crystal & space group & case & method & remark & result & observed \\
\hline
In2Au3P5 & R3m & - & DFT-PBEsol & - & cell volume per atom 22.4 Å³ per atom & - \\
BaPdInSi2 & I4mm & - & SG4 & - & calculated band-gap energy 0.00 eV & - \\
cubic GaRhRuTa & F-43m, no. 216 & - & DFT-HSE06 & - & calculated band-gap energy 0.00 eV & - \\
orthorhombic PbGe$_{3}$Si & Imm2, no. 44 & on the lattice of SnGe3Si & DFT-r2SCAN & - & lowest ω$_{opt}$(Γ) (< 0 if imaginary) 31.25 cm^-1 & - \\
trigonal In$_{2}$Sc$_{3}$YN$_{6}$ & P3m1, no. 156 & +4.5% biaxial strain in the (10-10) plane, other dimensions held & DFT-PBEsol & - & calculated band-gap energy 0.38 eV & - \\
rock-salt zirconium monoxide & - & - & PET-OMat-S (machine-learned potential) & - & cell volume per atom 12.2 Å³ per atom & volume 12.33 Å³/atom (diffraction) \\
CrB-type YGe & Cmcm & -3.6% uniaxial strain along [100] & optB88-vdW & doubtful & energy difference ΔE with respect to the unstrained lattice 9.207 meV atom⁻¹ & - \\
monoclinic Cu$_{2}$Pd & C2/m, no. 12 & at 8 GPa & DFT-PBEsol & - & density of electronic states g(E) within roughly 0.2 eV on either side of the Fermi level 0.346 states/eV per atom & - \\